Simulation summary

## ramsdellite TiO2 in Pnma
DD-r2SCANH results
calculated band-gap energy: 4.50 eV
measured: TiO2 (phase not stated): band gap = 3.2 eV (pure)

## MgPbSnTe3 in C2/m, monoclinic, C2 ordering, 57% unlike pairs
AK13 results
remark: doubtful: a label or description may not fit the structure that was computed
calculated band-gap energy: 0.97 eV

## CsSr2BiO5 in Immm, on the lattice of RbSr2BiO5
GW (G0W0 from r2SCAN) results
calculated band-gap energy: 3.25 eV

## As4CaGa2Sr2 in C2/m, monoclinic, lattice parameters set to Sr2CaIn2As4 values
r2SCAN results
remark: doubtful: the gap is so narrow that the bands may be crossed or inverted
calculated band-gap energy: 0.09 eV

## CaVCrB6 in Imm2, +1.6% biaxial strain in the (001) plane, other dimensions held
r2SCAN results
calculated band-gap energy: 0.00 eV

## Fe3Ta2V in R-3m, rhombohedral, FM configuration
r2SCAN results
calculated band-gap energy: 0.00 eV

## BaBiNaS3 in P21/m, monoclinic, lattice parameters set to BaAgBiS3 values
r2SCAN0 results
calculated band-gap energy: 3.07 eV

## AgBC4N3P in R3m, rhombohedral, +1.2% uniaxial deformation along [11-20]
PBE0-1/3 results
calculated band-gap energy: 6.44 eV

## Br2Cl4SeTl2 in I4/mmm, tetragonal
SCAN results
calculated band-gap energy: 2.48 eV

## LiNaRaSe4Sn in I-4, tetragonal, (001) biaxial strain, ε = -1.6%
HSE06 results
calculated band-gap energy: 3.03 eV

## CuIn2LiS2Se2 in C2, monoclinic
HSE06 results
calculated band-gap energy: 1.83 eV

## cesium copper tribromide in I4/mmm, tetragonal, under uniaxial strain of +2.4% in the [001] direction, other dimensions fixed
HSE06 results
calculated band-gap energy: 0.76 eV
measured: unstrained CsCuBr3 (orthorhombic, face-sharing octahedral dimers, C2221): band gap = 1.8 eV (powder, 300 K, diffuse reflectance UV-Vis)

## C2O6P2S2 in C2/c, monoclinic, P = 6 GPa
HSE06+D3(BJ) results
calculated band-gap energy: 2.76 eV

## C22H12N2O2S in P-1, triclinic
HSE06+D3(BJ) results
calculated band-gap energy: 1.57 eV

## tetragonal triuranium silicide, (100) biaxial strain, ε = +3.6%
HSE06 results
calculated band-gap energy: 0.00 eV
measured: unstrained U3Si (I4/mcm): band gap = 0 eV (metallic, no gap)

## Hg4Mg2PbS7 in R3m, rhombohedral
HSE06 results
calculated band-gap energy: 1.15 eV